Computed values

formula; symmetry; case; method; remark; result; expt.
rhombohedral AuSbF₆; R3̄; -; QSGW; -; calculated VBM–CBM gap 5.22 eV; -
orthorhombic ordered BaSe₀.₇₅Te₀.₂₅; Pmmm; -; DFT-PBEsol; -; static dielectric constant ε_0 14.4; -
rhombohedral LaAu₂Al; R3̄m; -; HSE12s; -; calculated VBM–CBM gap 0.00 eV; -
tetragonal ZrNbRe₂; P4/mmm; -; DFT-PBEsol; -; atomic volume 16.6 Å^3/atom; -
tetragonal Fe₂Sb; P4/nmm; -; r²SCAN+rVV10; -; magnetic moment per atom 1.80 μB/atom; -
tetragonal Ga₇PAs₆; I4̄m2; constrained to the Ga₇PSb₆ lattice; HISS; -; calculated minimum direct energy gap 0.264 eV; -
hexagonal CoGeN₂; P6₃/mmc; -; DFT-PBEsol; -; lowest zone-center optical phonon frequency (negative if imaginary) 67.77 1/cm; -
Al2Rh; Pmmm; -; HSE12s; -; atomic volume 13.9 Å^3/atom; -
hexagonal MoPt₃; P6₃/mmc; -; DFT-HSE06; -; formation energy per atom -0.28 eV atom⁻¹; -
orthorhombic Sr₂ZnPAs; Cmc2₁; -; PET-OMat-S+D3(BJ) (machine-learned potential); -; formation energy per atom -0.96 eV atom⁻¹; -
triclinic ordered WSe₁.₂₅S₀.₂₅Te₀.₅; P1; -; SevenNet-0+D3(BJ) (machine-learned potential); -; "Hill shear modulus 16.33 GPa; VRH-averaged elastic modulus E 44.41 GPa; maximum zone-centre vibrational frequency of the computational cell 337.0 1/cm; formation energy referenced to the Cm phases of W₂S₃Te and W₂Se₃Te -0.115 meV atom⁻¹; Poisson's ratio ν_H in the Hill approximation 0.360"; -
monoclinic Sn₃Ge₃Se₂Te₄; Cm; P = 3 GPa; rVV10; without LO-TO splitting; highest phonon wavenumber at q = 0 (without LO–TO splitting) 164 1/cm; -
NbCoGe; P63mc; -; WC; -; electronic DOS in a window of about ±0.2 eV centered on the Fermi energy 0.269 states/eV per atom; -
Ge2C; Imm2; -; DFT-PBEsol; -; atomic volume 14.9 Å^3/atom; -
YSi2TaSe8; I-4m2; -; DFT-PBEsol; -; formation energy per atom -0.63 eV atom⁻¹; -
IrN2; P21/c; +2.4% biaxial strain in the (010) plane; r²SCAN+D3(BJ)-ATM; -; "strain energy per atom 28.68 meV atom⁻¹; average in-plane stress (tensile positive) 19.85 GPa"; -
tetragonal Sc₃AgAl₂; P4/mmm; -; HISS; doubtful: it relaxed to a cell whose proportions differ from the given one's by over 8%; atomic volume 19.6 Å^3/atom; -
BaAuMg2Si; I4mm; on the lattice of BaAuIn2Si; DFT-r2SCAN; -; out-of-plane (c-axis) ρλ product 16.36 10⁻¹⁶ Ω m²; -
cubic YAu₅; F4̄3m; -; BLYP; -; calculated VBM–CBM gap 0.00 eV; -
orthorhombic Ti₃NbC₃N; Amm2; -; DFT-PBEsol; without LO-TO splitting; highest phonon wavenumber at q = 0 (without LO–TO splitting) 744 1/cm; -
Ba3CoO6; C2/m; -; DFT-r2SCAN; -; "electronic DOS in a window of about ±0.2 eV centered on the Fermi energy 0.391 states/eV per atom; spin polarization near E_F -99.80 %"; -
tetragonal Rb₂PdF₅; P4/mmm; (100) in-plane biaxial strain of +2.4%, no out-of-plane cell relaxation; DFT-r2SCAN; without LO-TO splitting; highest phonon wavenumber at q = 0 (without LO–TO splitting) 538 1/cm; -
tetragonal ordered GaSb₀.₂As₀.₈; I4̄; -; HISS; -; B_0 75 GPa; -
monoclinic K₂BaCd₂O₄; C2/m; -; MS1; -; formation energy per atom -1.51 eV atom⁻¹; -
antiperovskite Ca₃SnO; Pm3̄m; -; DFT-HSE06; -; atomic volume 22.5 Å^3/atom; volume = 22.59 Å³/atom (diffraction)
tetragonal MgNi₂In; P4/mmm; -; DFT-PBEsol; -; "stiffness matrix element C13 114.0 GPa; stiffness matrix element C33 138.2 GPa; stiffness matrix element C44 85.34 GPa; directionally averaged bare plasma frequency 6.095 eV; in-plane Drude plasma frequency 5.908 eV; free-carrier plasma energy in the c direction 6.451 eV"; -
tetragonal ScPt₅S; P4/mmm; -; DFT-HSE06; -; electronic DOS in a window of about ±0.2 eV centered on the Fermi energy 0.315 states/eV per atom; -
rhombohedral Ge₃Si₁₁; R3m; -; PET-OMat-S (machine-learned potential); -; lowest zone-center optical phonon frequency (negative if imaginary) 53.02 1/cm; -
PbBrI; R-3m; -1% biaxial strain in the (0001) plane; DFT (LDA); -; "strain energy per atom 0.711 meV atom⁻¹; average in-plane stress (tensile positive) -0.323 GPa"; -
TiGe; P-6m2; -; DFT-PBEsol; -; "electronic DOS in a window of about ±0.2 eV centered on the Fermi energy 0.710 states/eV per atom; spin polarization near E_F 47.70 %; max. atomic spin moment m_s 0.905 Bohr magnetons"; -
monoclinic Na₂MoO₂Se₂; C2/c; -; HISS; "doubtful: it relaxed to a cell whose proportions differ from the given one's by over 8%; without LO-TO splitting"; highest phonon wavenumber at q = 0 (without LO–TO splitting) 960 1/cm; -
monoclinic AsSeBr; P2₁/m; -; r²SCAN+D3(BJ)-ATM; -; hole effective mass (harmonic mean over directions) 1.121 m₀; -